DFT results

compound  space group  case  theory  remark  calculated band gap [eV]  experimental value
scandium gold selenide (ScAuSe₂)  R-3m  -  hybrid DFT (HSE06)  -  1.34  -
iron indium gallium boride (Fe₆InGaB)  P-6  magnetic ordering: ferromagnetic  hybrid DFT (HSE06)  -  0.00  -
ScSH  P-6m2  -  hybrid DFT (HSE06)  -  1.64  -
tin telluride (Sn₂Te)  P6₃/mmc  -  HSE03  -  0.00  -
hafnium aluminum gallium nitride (Hf₆AlGaN)  P3m1  at the lattice parameters of Hf₆InGaN  hybrid DFT (HSE06)  -  0.00  -
pyrochlore PbSnO₃  -  at 6 GPa  DFT (LDA)  -  0.00  PbSnO3 (Fd-3m) at ambient pressure: band gap = 2.8 eV (powder, UV-vis diffuse reflectance)
Sn3As2Se6  P-31m  -  hybrid DFT (HSE06)  -  0.00  -
In₃PAs₂  Cm  -  QSGW  doubtful: the k-mesh, or the interpolation on it, may be too coarse  0.70  In3PAs2 (alloy, F-43m): band gap = 0.7 eV (0 K, transmission edge and photoluminescence)
BaTa₂Sb₂O₁₁  Cm  -  ωB97X  -  9.32  -
Ta-Ru-Cu compound TaRuCu₄  F-43m  -  HISS  -  0.00  -
SiZrGe2O8  P-42m  -  DFT (LDA)  -  1.86  -
lithium yttrium ruthenium oxide (LiY₂RuO₆)  C2/m  at 5 GPa  hybrid DFT (HSE06)  -  2.17  -
In₃AlGa₂P₃Sb₃  P31c  -  HSEsol  -  0.56  -
Hf-Zr-In compound HfZrIn₆  P4/mmm  -  DFT (r2SCAN)  -  0.00  -
CdGePSb  I2₁2₁2₁  -  DFT (r2SCAN)  -  0.17  -
TlInCdGeTe₄  I222  -  TASK  -  0.76  -
cobalt nickel aluminum silicide (CoNiAlSi₂)  Pm  -  DFT (r2SCAN)  -  0.00  -
Hg₂TeS  P1  under uniaxial strain of +3.6% in the [100] direction  hybrid DFT (HSE06)  -  1.36  -
CoAu2AgIn  P3m1  -  vdW-DF  -  0.00  -
C₂N₂Te  Cmce  -  PBEsol0  -  4.93  -
rubidium potassium zinc phosphide (Rb₂K₂ZnP₂)  R-3m  -  hybrid DFT (HSE06)  -  1.48  -
Ni-Au-Sn compound NiAu₂Sn₄  C2/m  -  DFT (r2SCAN)  -  0.00  -
zircon-type ScPO₄  I4₁/amd  -  hybrid DFT (HSE06)  -  6.68  optical gap = 7.5 eV (powder, exciton peak in VUV luminescence excitation spectrum)
copper cadmium tin selenide (Cu₂CdSnSe₄)  Amm2  -  hybrid DFT (HSE06)  -  0.00  Cu2CdSnSe4 (stannite, I-42m): band gap = 0.94 eV (direct)